TlBiS2 (R-3m): calculated and measured properties

### Band gap
| source | value | notes |
|---|---|---|
| GW (G0W0@PBE) | 0.54 eV | calculated |
| PBEsol | 0.17 eV | calculated |
| GW (G0W0@PBEsol) | 0.82 eV | calculated |
| mBJ | 1.08 eV | calculated |
| HSE06 | 0.84 eV | calculated |
| PBE0 | 1.56 eV | calculated |
| LDA | 0.00 eV | calculated |
| GW (G0W0@r²SCAN) | 0.93 eV | calculated |
| r²SCAN | 0.72 eV | calculated |
| r²SCANh | 1.10 eV | calculated |
| rSCAN | 0.44 eV | calculated |
| B3LYP, on the r²SCAN+rVV10 structure | 1.30 eV | calculated |
| PBE | 0.47 eV | calculated |
| SCAN | 0.55 eV | calculated |
| measured | 0.4 eV | - |

### Melting point
| source | value | notes |
|---|---|---|
| r²SCAN | 1019 K | calculated |
| measured | 740 °C, or 1013 K | - |

### Volume
| source | value | notes |
|---|---|---|
| r²SCAN+rVV10+SOC | 26.49 Å³/atom | calculated |
| optB88-vdW | 27.5 Å³/atom | calculated |
| HSE06 | 27.29 Å³/atom | calculated |
| LDA | 25.24 Å³/atom | calculated |
| PBE0 | 27.33 Å³/atom | calculated |
| r²SCAN | 27.3 Å³/atom | calculated |
| vdW-DF3-opt2 | 26.89 Å³/atom | calculated |
| WC | 26.05 Å³/atom | calculated |
| PET-OMAD-S (machine-learned potential) | 26.05 Å³/atom | calculated |
| PBE+D3 | 26.67 Å³/atom | calculated |
| PBE | 27.86 Å³/atom | calculated |
| optB86b-vdW | 26.93 Å³/atom | calculated |
| PBEsol | 26.14 Å³/atom | calculated |
| revPBE | 28.85 Å³/atom | calculated |
| measured | 26.59 Å³/atom | 295 K, diffraction |